DFT results

[r2SCAN+rVV10] InTa2Se4 [Imm2, #44]: plasma frequency along a = 2.42 eV, plasma frequency along b = 0.46 eV, plasma frequency along c = 2.81 eV, highest plasma frequency of any direction = 2.81 eV
[r2SCAN, from the Fermi surface] Zr5Si2Bi [I4/mcm]: mean plasma frequency = 2.42 eV
[Meep, on r2SCAN] Hf5B6 [Cmmm, #65]: wire-grid extinction ratio at 365 nm = 29.6 dB, wire-grid transmittance at 365 nm = 65 %
[r²SCAN] Fe3Si [I-42m, #121], (110) slab: work function = 4.54 eV
[GGA-PBEsol] La4Ti3O12 [R-3, #148]: calculated band gap = 2.99 eV [experimental value: optical gap 3.9 eV (at an unstated temperature, from a diffuse-reflectance Tauc plot, on a powder)]
[strained cells' levels (r2SCAN, without spin-orbit coupling)] ZnAl2GeN4 [Pmn21], temperature: 900, bands: hse06, carriers: electrons, doping: 19: electrons' deformation potential = 6.2 eV
[r2SCAN+D4] Cd(OH)Cl [P-3m1, #164]: magnetic moment = 0.00 μB/atom
[r2SCAN+rVV10] RbCrSnS4 [Pm, #6]: largest atomic moment = 2.76 μB, magnetisation = 0.00 T, lead of parallel spins over the best other order = -21 meV per magnetic atom
[r²SCAN] YAuSi [P-62m, #189]: density = 8.86 g/cm³, energy above competing phases = 68 meV/atom, cohesive energy = 4.91 eV/atom, states at Fermi level = 0.16 per eV per atom
[Boltzmann equation in r2SCAN+rVV10] Mg2HgTe3 [Cc]: ratio of the best direction's lattice thermal conductivity to the worst's at 300 K by the Boltzmann equation in r2SCAN = 1.27, lattice thermal conductivity in its worst direction at 300 K by the Boltzmann equation in r2SCAN = 1.01 W/(m K), mean width of the phonons, as a share of their frequency, at 300 K by the Boltzmann equation in r2SCAN = 2.85 %, mean lattice thermal conductivity at 300 K by the Boltzmann equation in r2SCAN = 1.19 W/(m K), mean lattice thermal conductivity in r2SCAN with dispersion forces at 300 K in grains of 20 nm = 0.477 W/(m K)
[r2SCAN+rVV10] Be4Te3Se [P-4m2, #115]: magnetic moment = 0.00 μB/atom
[r²SCAN] Ca3Ga3TaSi2O14 [P321, #150], (11-21) slab: surface energy = 1.16 J/m2